r2SCAN+rVV10 gives Ca5Sb3O [I4/mcm] a highest mode slope of 7.3 cm-1/GPa, a highest mode Gruneisen parameter of 0.75, a least Gruneisen parameter of modes from 50 cm-1 of 0.44 and a bulk modulus of 45 GPa.

r2SCAN predicts that wurtzite zinc sulfide has a highest mode slope of 6.0 cm-1/GPa, a highest mode Gruneisen parameter of 1.39, a least Gruneisen parameter of modes from 50 cm-1 of -1.1 and a bulk modulus of 78 GPa. As measured, it has a bulk modulus of 80 GPa (energy-dispersive x-ray diffraction in a diamond anvil cell).

r2SCAN gives TmHg [Pm-3m] a highest mode slope of 2.9 cm-1/GPa, a highest mode Gruneisen parameter of 2.80, a least Gruneisen parameter of modes from 50 cm-1 of 2.8 and a bulk modulus of 80 GPa.

r2SCAN gives β-magnesium pyrophosphate a highest mode slope of 7.2 cm-1/GPa, a highest mode Gruneisen parameter of 0.81, a least Gruneisen parameter of modes from 50 cm-1 of -2.1 and a bulk modulus of 128 GPa.

r2SCAN predicts that famatinite Cu3SbS4 has a highest mode slope of 7.3 cm-1/GPa, a highest mode Gruneisen parameter of 1.76, a least Gruneisen parameter of modes from 50 cm-1 of -1.1 and a bulk modulus of 77 GPa.

r2SCAN+rVV10 predicts that telluronevskite (Bi3TeSe2) has a highest mode slope of 2.9 cm-1/GPa, a highest mode Gruneisen parameter of 0.50, a least Gruneisen parameter of modes from 50 cm-1 of 0.0 and a bulk modulus of 30 GPa.

r2SCAN+rVV10 gives the strontium phosphide Sr3P4 [Fdd2] a highest mode slope of 7.3 cm-1/GPa, a highest mode Gruneisen parameter of 0.86, a least Gruneisen parameter of modes from 50 cm-1 of 0.4 and a bulk modulus of 48 GPa.

r2SCAN predicts that magnesite (magnesium carbonate) [R-3c] has a highest mode slope of 4.7 cm-1/GPa, a highest mode Gruneisen parameter of 0.36, a least Gruneisen parameter of modes from 50 cm-1 of -0.01 and a bulk modulus of 113 GPa. In the lab, MgCO3 (R-3c) shows a bulk modulus of 103 GPa (calcite structure, powder, 300 K, high-pressure synchrotron XRD).